ordered Ta$_{0.25}$Nb$_{0.75}$P$_2$ (P1, no. 1) (+2.4% biaxial strain in the (001) plane) was studied in GGA-PBEsol, where its mean atomic volume equals 16.1 A^3/atom. Within r2SCAN+D3(BJ), ordered In$_{0.75}$Ga$_{0.25}$Te (P3m1, no. 156) is found to have a mean atomic volume of 34.5 A^3/atom. Hf$_3$Co$_6$B$_3$Si$_2$Ge (Fmm2, no. 42) (-1.5% biaxial strain in the (001) plane) was studied in GGA-PBEsol, where its mean atomic volume equals 11.3 A^3/atom. Pb$_2$CrWO$_6$ (Fm$\bar{3}$m, no. 225) was studied in CHGNet 0.3.0 (machine-learned potential), where its mean atomic volume equals 13.0 A^3/atom. Within GGA-PBEsol, thortveitite-type Sc$_2$Si$_2$O$_7$ (at 5 GPa) is found to have a mean atomic volume of 11.2 A^3/atom. Measurements on Sc2Si2O7 (C2/m) at ambient pressure find a volume of 11.47 Å³/atom (diffraction). Within PET-MAD-S 1.6 (machine-learned potential), Sc$_5$Si$_4$ (C2/m, no. 12) is found to have a mean atomic volume of 18.8 A^3/atom. ordered Ga$_{0.125}$Al$_{0.875}$P$_{0.25}$As$_{0.75}$ (Pm, no. 6) was studied in r²SCAN, where its mean atomic volume equals 22.2 A^3/atom. Within GGA-PBEsol, NbCu$_3$Al (Cmcm, no. 63) (+0.75% uniaxial strain along [001]) is found to have a mean atomic volume of 13.3 A^3/atom. La$_2$YBiTe$_2$ (Imm2, no. 44) (-2.4% uniaxial strain along [001]) was studied in HSE12, where its mean atomic volume equals 32.7 A^3/atom. Ni2Mo3O8 (P63mc) (-2% biaxial strain in the (0001) plane) was studied in r²SCAN (remark: doubtful: this method may have relaxed the cell to another structure than the given one), where its mean atomic volume equals 11.0 A^3/atom. Within PET-OMat-S (machine-learned potential), HfPd7 (Fm-3m) (at 6 GPa) is found to have a mean atomic volume of 15.2 A^3/atom. Within PET-OMAD-S+D3(BJ) (machine-learned potential), wolframite-type MgWO$_4$ (P2/c, no. 13) is found to have a mean atomic volume of 10.8 A^3/atom. Measurements on it find a volume of 10.98 Å³/atom (diffraction).